{"compound": "Co2CuO4", "space_group": "I41/amd", "method": "r2SCANh", "V/N [Å3/atom]": 9.1}
{"compound": "CCs4O3Pt", "space_group": "Cm", "method": "r2SCAN+rVV10", "ρ_calc [g/cm3]": 5.64, "crystal binding energy relative to isolated atoms [eV atom⁻¹]": 4.13}
{"compound": "Be2Ru", "space_group": "P-62m", "method": "DFT (PBE)", "G-modulus [GPa]": 125, "E-modulus [GPa]": 309}
{"compound": "KO8S2Sc", "space_group": "C2/m", "method": "r2SCAN meta-GGA", "V/N [Å3/atom]": 14.8}
{"compound": "LiO2Tl", "space_group": "I-42d", "method": "r2SCAN meta-GGA", "V/N [Å3/atom]": 13.7}
{"compound": "double perovskite Ba2MnO6W", "space_group": "Fm-3m", "method": "r2SCAN meta-GGA", "ρ_calc [g/cm3]": 7.32, "energy above the lowest-energy combination of other phases [meV per atom]": -53, "crystal binding energy relative to isolated atoms [eV atom⁻¹]": 6.03}
{"compound": "LiBeH3", "space_group": "P21", "method": "r2SCAN meta-GGA", "V/N [Å3/atom]": 8.5, "lab value": "LiBeH3 (Pnma): volume 6.30 Å³/atom (diffraction)"}
{"compound": "kyawthuite (BiO4Sb)", "method": "r2SCAN, of the electrons alone, at long wavelengths", "RI": 2.235, "double refraction": 0.104}